Computed values

1. monoclinic Ce₄H(NH₂)₃N₄ (space group Pm): DFT-PBEsol formation energy -0.88 eV per atom
2. rock-salt calcium selenide: DFT-HSE06 calculated band gap 3.00 eV [observed: band gap = 3.85 eV]
3. tetragonal LuTa₇Rh₂ (space group P4/mmm): DFT-r2SCAN net magnetic moment 0.00 μB per atom
4. NbMo (B2) at Mo richness 1: PBE (five facets) mean surface energy 2.65 J/m², spread of the work function 337 meV, mean surface stress 2.16 N/m